Calculated properties

ZrVN2 (R-3m); PBEsol; average volume per atom 10 Å^3/atom
SSn$_{6}$ (P$\bar{3}$1c, trigonal), -0.5% biaxial strain in the (0001) plane; GFN1-xTB (tight binding); average volume per atom 20 Å^3/atom
ClGaLiN (R3m, rhombohedral); LDA; average volume per atom 13 Å^3/atom
NiRuSi$_{2}$ (P2$_{1}$, monoclinic), +1% biaxial strain in the (001) plane; MACE-MPA-0 (machine-learned potential); average volume per atom 12 Å^3/atom
GdIr$_{3}$ (R$\bar{3}$m, rhombohedral); SCAN; average volume per atom 17 Å^3/atom
BiGeS$_{4}$Sb (I$\bar{4}$m2, tetragonal); LAK; average volume per atom 25 Å^3/atom
tin(II) sulfide (P6$_{3}$mc, hexagonal); LDA; average volume per atom 25 Å^3/atom [observed: SnS (Pnma): volume = 24.31 Å³/atom (diffraction)]
LiNaNbO$_{6}$Ta (R3, rhombohedral), +1.5% biaxial strain in the (0001) plane; vdW-DF-cx; average volume per atom 12 Å^3/atom
sodium lanthanum sulfide (R$\bar{3}$m, rhombohedral); MACE-MPA-0 (machine-learned potential); average volume per atom 26 Å^3/atom
Pd$_{4}$S$_{5}$Se$_{3}$ (R3, rhombohedral), -1.6% biaxial strain in the (0001) plane; r2SCAN; average volume per atom 18 Å^3/atom
CoPt2Ni2Si4 (P3m1), +0.5% uniaxial strain along [0001]; PBEsol; average volume per atom 14 Å^3/atom
WMoB4 (R-3m), -1.5% biaxial strain in the (10-10) plane; PET-OMAD-S (machine-learned potential); average volume per atom 9 Å^3/atom